Calculated properties

compound	symmetry	case	expt.	functional	electron affinity χ [eV]
(112̄0)-oriented GaAlNP surface	P3m1	slab thickness = 5.2 Å	-	DFT (PBEsol)	4.11
(100)-oriented theta-alumina surface	-	slab thickness = 17.4 Å	Al2O3 (phase not stated): electron affinity 1.92 eV	PBE+D4	2.53
BaMgC2O6	R-3m	(11-20) surface, 10.2 Å film	-	DFT (PBE)	2.62
alpha-GeSe	Pnma	sheet, 2 layers	GeSe (Pnma): electron affinity 4.27 eV (ionisation energy less the band gap)	PBE+rVV10L	3.58
gamma-CuBr	F-43m	(110) surface, 6.1 Å film	-	PBEsol+D3(BJ)	4.15
Ga3PAs2	Imm2	(100) surface, 3.9 Å film	-	HSE06@PBE	3.42
SiGeN2O	P21	(100) surface, 19.3 Å film	-	HSE06@PBE	3.47
(112̄0)-oriented MgInAlO₄ surface	R3m	slab thickness = 6.6 Å	-	DFT (PBE)	4.04